DFT results

ScHfIrPd (space group F-43m) / hybrid DFT (HSE06) / electronic DOS in a window of about ±0.2 eV centered on the Fermi energy 0.408 states/eV per atom / Fermi-surface average of v_F 6.138 10⁵ m/s
CsKMgSnS4 (space group I222) / DFT (PBEsol) / formation energy -1.04 eV/atom
Ti2Ir3Sn2 (space group R3m), (11-20) surface, 11.0 Å film / BEEF-vdW / electronic DOS in a window of about ±0.2 eV centered on the Fermi energy 0.427 states/eV per atom
Ba2LaRuO6 (space group P-1), Sc substitutional on Ba, on 1 of 6 sublattice sites / DFT (PBEsol) (remark: not the ground state) / net magnetic moment of the simulation cell (spin only) 8 μ_B / largest local magnetic moment (spin contribution) 1.481 μ_B
Ca3YHf2As6 (space group C2/m), neutral Hf vacancy, 36-atom cell / r2SCAN+D3(BJ)+SOC / electronic DOS in a window of about ±0.4 eV centered on the Fermi energy 0.441 states/eV per atom
HgZn3S3Se (space group R3m), (11-20)-oriented surface, 7.8 Å thin film / hybrid DFT (HSE06) / computed E_gap 2.63 eV
CoCu (space group R-3m), (11-20)-oriented surface, 5.0 Å thin film / r2SCAN+rVV10 / net magnetic moment μ 0.96 Bohr magnetons per atom
inverse Heusler Fe2CoSi / hybrid DFT (HSE06) / net magnetic moment μ 1.53 Bohr magnetons per atom [experiment: saturation moment per atom 1.22 μB (polycrystal, 5 K, SQUID magnetometry at 5 T)]
Mg3Lu2ScN3O3 (space group C2/m) / r2SCAN+rVV10 / computed E_gap 1.22 eV
MoRh2Co (space group I4/mmm), neutral missing Rh atom, 32-atom cell, μ_i = μ_i(pure element) / BEEF-vdW (remark: doubtful: it includes the strain energy of another functional's geometry) / energy of formation 2.53 eV
ScTaO4 (space group P21), N substituting for O (site 4 of 4), 6.25% N / DFT (r2SCAN) / unit-cell parameter a 5.016 Å / lattice constant b 5.078 Å / c lattice constant 5.278 Å / lattice volume change on a per-atom basis 1.000 %
FeNi2 (space group I4/mmm), (110)-oriented surface, 8.7 Å thin film / DFT (PBEsol) / electronic DOS in a window of about ±0.2 eV centered on the Fermi energy 0.967 states/eV per atom / spin polarization P close to the Fermi level -58.06 % / largest local magnetic moment (spin contribution) 2.963 μ_B
Y3PdAl3Si2 (space group P-62m), (10-10)-oriented surface, 5.9 Å thin film / HSEsol / computed E_gap 0.00 eV
Mo2Zn (space group P-3m1) / MS1 / electronic DOS in a window of about ±0.2 eV centered on the Fermi energy 0.355 states/eV per atom / Fermi-surface average of v_F 5.830 10⁵ m/s
CrMnAl2 (space group P4mm), (110)-oriented surface, 6.1 Å thin film / vdW-DF2 / work function φ 4.69 eV
CuGa2Te4 (space group P-42m) / hybrid DFT (HSE06) / electronic DOS in a window of about ±0.4 eV centered on the Fermi energy 0.377 states/eV per atom